DFT results

Q: What does optB88-vdW give for tetragonal TiIrRhIn in I-4m2?
A: The V/N is 16.1 Å³ per atom.

Q: What does r2SCAN+SOC give for rhombohedral SnGeSeTe in R3m (under an applied pressure of 1 GPa)?
A: The V/N is 27.2 Å³ per atom.

Experiment gives ZnSe (F-43m) a volume of 22.55 Å³/atom (diffraction).
Task: estimate the PET-OMAD-S (machine-learned potential) result for ZnSe in P63/mmc.
Answer: V/N 18.5 Å³ per atom

Task: estimate the HSE result for Ca2Ag5AuGa4 in Immm.
Answer: V/N 19.9 Å³ per atom

Task: estimate the r²SCAN result for tetragonal Sc<sub>2</sub>Zr<sub>2</sub>Au in I4/mmm.
Answer: V/N 21.9 Å³ per atom

When SrSi2 (P4332) is measured, the volume is 23.26 Å³/atom (diffraction).
Task: estimate the SOGGA result for hexagonal strontium disilicide (SrSi<sub>2</sub>) in P6<sub>3</sub>mc.
Answer: V/N 23.5 Å³ per atom

Q: What does GGA-PBEsol give for Ga3P2As in P-4m2?
A: The V/N is 20.9 Å³ per atom.

Measurements on BeO (P63mc) find a volume of 6.90 Å³/atom (diffraction).
Q: What does Tersoff (force field) give for cubic beryllium oxide (BeO) in Pm-3n?
A: The V/N is 9.7 Å³ per atom.

Measurements on unstrained Na3MoO3F3 (R3) find a volume of 13.31 Å³/atom (diffraction).
Task: estimate the PET-OMat-S (machine-learned potential) result for rhombohedral Na<sub>3</sub>MoO<sub>3</sub>F<sub>3</sub> in R3 (-1.5% equibiaxial strain in (0001)).
Answer: V/N 13.6 Å³ per atom

Experimentally, SrO (Fm-3m) has a volume of 17.18 Å³/atom (diffraction).
Q: What does GGA-PBEsol give for hexagonal strontium oxide (SrO) in P6<sub>3</sub>/mmc (P63/mmc before relaxation)?
A: The V/N is 19.9 Å³ per atom.

Q: What does r²SCAN give for ScGaO3 in R-3c?
A: The V/N is 10.3 Å³ per atom.

Task: estimate the HSE03 result for Pd5In7 in I4mm.
Answer: V/N 20.6 Å³ per atom

As measured, unstrained NbRh3 (Pm-3m) has a volume of 14.34 Å³/atom (diffraction).
Q: What does GGA-PBEsol give for cubic NbRh<sub>3</sub> in Pm-3m (-3% equibiaxial strain in (111))?
A: The V/N is 13.6 Å³ per atom.

Task: estimate the optPBE-vdW result for orthorhombic V<sub>2</sub>MoAl in Ama2.
Answer: V/N 14.4 Å³ per atom

Task: estimate the LDA result for rhombohedral Ba<sub>2</sub>Au<sub>3</sub> in R-3m.
Answer: V/N 29.1 Å³ per atom

Q: What does SevenNet-0 (machine-learned potential) give for LiSn2I5 in C2?
A: The V/N is 41.4 Å³ per atom.